DFT results

We ran TM on AlBaO6Ti2 (Cm) and found that its highest spin moment of any atom is 0.701 μB. We ran PBEsol on B19 TiAu (Pmma) and found that its longest Ti bond length in the first coordination shell is 2.928 Å. We ran AM05 on Ca4Sn3O10 (I4/mmm) and found that its directionally averaged hole effective mass (harmonic mean) is 1.155 m_e. We ran MEAM (force field) on Ni2Pd (P-3m1) (+1.5% biaxial strain in the (0001) plane) and found that its average volume per atom is 12.7 Å^3/atom. We ran r2SCAN on Pt3Se6Te2V (P3m1) (+2% uniaxial strain along [11-20]) and found that its magnetic moment per atom is 0.13 Bohr magnetons per atom. When Au3Co2Fe2Pt5 (Cm) is calculated with EAM (force field), the lowest zone-centre optic mode frequency (negative when imaginary) is 53.59 cm-1. When Ag2SiO3 (P212121) (+0.75% biaxial strain in the (001) plane) is calculated with HSE06, the theoretical minimum vertical band gap is 2.067 eV. We ran SCAN+rVV10 on tetragonal strontium hafnate (-0.75% uniaxial strain along [110]) and found that its strain energy is 0.755 meV/atom and its tension-positive uniaxial stress is -2.204 GPa. We ran PBEsol on Cu3Ta (Fm-3m) and found that its average volume per atom is 12.9 Å^3/atom. When β-tellurium dioxide (Pbca) (at 2 GPa) is calculated with DD-r2SCANH, the theoretical energy band gap is 3.83 eV. As measured, TeO2 (Pbca) at ambient pressure has an optical gap of 3.7 eV (optical absorption). When ordered W0.75Mo0.25N (Pmm2) is calculated with r2SCAN, the average volume per atom is 10.2 Å^3/atom. We ran PBEsol on MgS6Zn5 (C222) (-3% uniaxial strain along [001], other dimensions held) and found that its conduction-band effective mass is 0.19 m_e. We ran MS2 on MnPt2Sn (Fm-3m) (remark: doubtful: it includes the strain energy of another functional's geometry) and found that its ΔH_f is -0.44 eV per atom. When Lu2Mn2O7 (Fd-3m) (at 4 GPa) is calculated with HSE06, the highest spin moment of any atom is 3.010 μB. When magnesium scandium sulfide (R-3m) (+1.8% shear strain between [11-20] and [1-100]) is calculated with r2SCAN+D3(BJ), the conduction-band effective mass is 1.49 m_e. When rhombohedral Bi2Te3 (R-3m) (+0.8% uniaxial strain along [0001]) is calculated with HSE06+D3, the length of lattice vector a is 4.373 Å, the c lattice constant is 31.42 Å, the calculated density is 7.666 g/cm^3, the average nearest-neighbor distance is 3.086 Å, the minimum distance from Te to its nearest neighbors is 3.046 Å and the longest Te bond length in the first coordination shell is 3.245 Å. When unstrained Bi2Te3 (tellurobismuthite, Bi2Te2S type, R-3m) is measured, the density is 7.862 g/cm³ (298 K, X-ray diffraction). When unstrained Bi2Te3 (tetradymite, R-3m) is measured, a = 4.38, c = 30.45 Å (298 K). We ran HSE06+D3 on C5H5FBrN (P21/m) (at 1.5 GPa) (remark: doubtful) and found that its conduction-band effective mass is 1.99 m_e. We ran HLE16 on AlAsO4 (C2221) (-1% biaxial strain in the (001) plane) and found that its conduction-band effective mass is 0.88 m_e. When Mg5Se4Te2Zn (P3m1) is calculated with PBEsol, the Hill shear modulus is 14.38 GPa, the modulus of elasticity (Hill average) is 38.99 GPa, the second-order elastic constant C11 is 64.57 GPa, the second-order elastic constant C12 is 36.12 GPa and the second-order elastic constant C13 is 32.13 GPa. We ran HSEsol on europium diselenide (P4/nmm) and found that its highest spin moment of any atom is 6.476 μB. When Cu3In2 (C2/m) is calculated with r2SCAN, the average DOS within approximately ±0.2 eV of the Fermi level is 0.233 states/eV per atom and the total-energy difference E − E_P-3m1 is 67.87 meV/atom. We ran MACE-MPA-0 (machine-learned potential) on BiCa2MgSb (Cmc21) and found that its average volume per atom is 30.8 Å^3/atom. We ran MACE-MPA-0 (machine-learned potential) on titanium orthosilicate (I-4m2) and found that its average volume per atom is 10.3 Å^3/atom. We ran PBEsol on GaAlPAs (P3m1) (+3% biaxial strain in the (0001) plane, other dimensions held) and found that its directionally averaged hole effective mass (harmonic mean) is 0.171 m_e, its strain energy is 21.33 meV/atom and its avg. in-plane stress (+ = tension) is 5.106 GPa.